DFT results

Task: estimate the DFT-PBEsol result for HfTiC2 in P4/mmm.
Answer: lowest optical-branch frequency at the BZ center (negative for an imaginary mode) 228.1 cm-1

Q: What does PET-OMat-S (machine-learned potential) give for CoFe in Cmmm (at 8 GPa)?
A: The average volume per atom is 11 A^3/atom.
In experiments on CoFe (Pm-3m) at ambient pressure, the volume is 11.66 Å³/atom (diffraction).

Task: estimate the DFT-PBE result for Sn2Cu2AuPd in Cmmm.
Answer: energy relative to the ordered I4mm structure 2.467 meV atom⁻¹

Q: What does AM05 give for Au2Mn in I4/mmm (pressure: 10 GPa)?
A: The density of electronic states g(E) within roughly 0.2 eV on either side of the Fermi level is 0.300 states/eV per atom, the Fermi-surface average of v_F is 8.209 10⁵ m/s, the electron spin polarization in an energy window around E_F is -0.13 % and the maximum local spin moment is 3.885 μB.
As measured, Au2Mn (CaC2 type, I4/mmm) at ambient pressure has an ordered moment of 3 μB (for Mn).